Simulation summary

1. BiFeO3 (space group R3c): PBE+U (remark: not the ground state) largest local spin magnetic moment μ_spin 4.239 μB; vs expt.: ordered moment 4.11 μB (rhombohedrally distorted perovskite, single crystal, for Fe)
2. Ga2SbAs (space group Pmn21), 4 + 4 superlattice: DFT-PBEsol average distance between As and its 4 nearest neighbours 2.489 angstrom
3. ordered GaSb₀.₇₅P₀.₂₅ (space group P4̄3m, No. 215): DFT-r2SCAN formation energy -0.25 eV atom⁻¹
4. ZrCrCN (space group P3m1, No. 156): HSE03 largest local spin magnetic moment μ_spin 2.308 μB
5. TiSSe, two-dimensional structure, bilayer, one layer rotated by 180°, Se directly above S: PBE+D3(BJ) (remark: doubtful) WF 5.50 eV
6. FePt₂Ni (space group Pmmm, No. 47): EAM (force field) incompressibility 212 GPa
7. InAuB2C2 (space group P-3m1): rVV10 formation energy 0.40 eV atom⁻¹
8. ZnCdSeTe (space group Pmm2), 1 + 1 superlattice: PET-OMat-S (machine-learned potential) volume per atom 29.7 A^3/atom
9. ordered PtSe₀.₅Te₀.₅, two-dimensional structure, bilayer, one layer rotated by 180°, Se directly above Pt: PBE+D3(BJ) (remark: doubtful) WF 4.56 eV
10. Ni₃Sn₂BiSb (space group Pm, No. 6), (2,2) superlattice: PET-OMat-S (machine-learned potential) incompressibility 90 GPa
11. TaS₂ (tantalum disulfide), two-dimensional structure, two monolayers stacked with a 180° twist, sulfur over hollow sites: rev-vdW-DF2 WF 6.17 eV
12. ordered Ta₀.₅Nb₀.₅SiC₂ (space group P3m1, No. 156), (2,2) superlattice: DFT-PBEsol volume per atom 12.2 A^3/atom
13. FeCoPtNi (space group R3m, No. 160): EAM (force field) G_Hill 49.72 GPa, E_VRH 136.2 GPa, elastic modulus C11 272.3 GPa, elastic modulus C12 143.1 GPa, elastic modulus C13 113.6 GPa, elastic modulus C33 278.1 GPa
14. CsSnP (space group P6₃mc, No. 186): DFT-PBEsol effective mass of electrons 0.15 m_0
15. TiCrCo₂Sb₂ (space group R3m, No. 160): DFT-r2SCAN (remark: doubtful: it includes the strain energy of another functional's geometry) formation energy -0.31 eV atom⁻¹
16. double perovskite Ba2MnWO6 (space group Fm-3m): DFT-PBE largest local spin magnetic moment μ_spin 4.262 μB; vs expt.: ordered moment 4.5 μB (for Mn, give or take 0.1, at 2 K, by neutron diffraction, on a powder)
17. ordered Hf₀.₅Zr₀.₅Ta₀.₅Nb₀.₅Se₄ (space group P2/m, No. 10), (1,1) superlattice: r2SCAN+D3(BJ) formation energy -1.22 eV atom⁻¹
18. SnS2, sheet: PBEsol+D3(BJ) ionization potential (IP) 7.08 eV
19. WTe₂ (tungsten ditelluride), two-dimensional structure: WC (remark: doubtful: it includes the strain energy of another functional's geometry) formation energy -0.07 eV atom⁻¹
20. PtSSe, two-dimensional structure, parallel bilayer, Se-on-Se stacking: DFT-PBE computed bandgap 0.36 eV
21. Ga₆As₄BiSb (space group Pmn2₁, No. 31), (2,2) superlattice: DFT-PBE formation energy -0.21 eV atom⁻¹
22. ZrS₂ (zirconium disulfide), two-dimensional structure: DFT-r2SCAN electron affinity (EA) 5.30 eV
23. Hf₂PdZn (space group P4/mmm, No. 123): DFT-PBEsol near-Fermi-level density of states (DOS, window half-width ≈ 0.4 eV) 0.764 states/eV per atom
24. C15 HfZn₂ (space group Fd3̄m, No. 227): DFT-PBEsol (remark: doubtful: it includes the strain energy of another functional's geometry) formation energy -0.23 eV atom⁻¹
25. PdCuSn₂ (space group Pmma, No. 51): PET-MAD-S 1.6 (machine-learned potential) volume per atom 19.5 A^3/atom
26. LaGaO3 (space group Pm-3m): PBEsol+D3 (remark: doubtful) harmonic average of the effective mass of holes over crystal directions 0.887 m_0
27. ordered PbSnSTe₀.₅Se₀.₅ (space group Pc, No. 7), (2,2) superlattice: DFT-PBEsol formation energy -0.44 eV atom⁻¹
28. Pd₂Fe₂CoPtNi₂ (space group Pmmm, No. 47), (1,1) superlattice: DFT-PBEsol near-Fermi-level density of states (DOS, window half-width ≈ 0.4 eV) 0.871 states/eV per atom, spin polarization near the Fermi level -57.26 %, largest local spin magnetic moment μ_spin 3.164 μB
29. Li6O2BrCl (space group P4/mmm), 1 + 1 superlattice: DFT-PBEsol incompressibility 55 GPa
30. WS2, sheet, two layers, parallel, S over S: DFT (LDA) electron affinity (EA) 4.08 eV
31. ordered In₀.₅Ga₀.₅Se₀.₅S₀.₅ (space group Pm, No. 6), (3,3) superlattice: DFT-PBEsol volume per atom 22.3 A^3/atom
32. ordered Cd₀.₅Zn₀.₅S₀.₅Se₀.₅ (space group R3m, No. 160): DFT-PBEsol (remark: doubtful: it includes the strain energy of another functional's geometry) formation energy -0.60 eV atom⁻¹